Simulation summary

Compound, Space group, Case, Method, Remark, top zone-centre optical mode [cm^-1], expt.
SnSiO4, P-3m1, -, rigid-ion Morse (force field), without LO-TO splitting, 1100, -
L10 PdPt, -, -0.5% isotropic strain within the (001) plane, PBEsol, without LO-TO splitting, 216, -
Ge2Si3Sn, P3m1, -0.5% isotropic strain within the (0001) plane, PET-MAD-S 1.6 (machine-learned potential), without LO-TO splitting, 473, -
ZnSiO3 (zinc metasilicate), Cm, -, MACE-MPA-0 (machine-learned potential), doubtful: it relaxed to a cell whose proportions differ from the given one's by over 8%; without LO-TO splitting, 934, -
gallium antimonide-I, -, -, PBE, without LO-TO splitting, 210, "highest zone-centre phonon 226 cm⁻¹ (by Raman scattering, on a bulk sample)"
MgO, P42/mnm, on the lattice of ZnO, PET-OMat-S (machine-learned potential), without LO-TO splitting, 591, "unstrained MgO (rocksalt, Fm-3m): highest zone-centre phonon 396.5 cm⁻¹ (single crystal, 295 K, infrared reflectance)"
LaScF6, P-3m1, -, SevenNet-l3i5+D3(BJ) (machine-learned potential), without LO-TO splitting, 578, -
ordered GeS0.4Se0.6, R-3m, -, PET-OMat-S (machine-learned potential), without LO-TO splitting, 240, -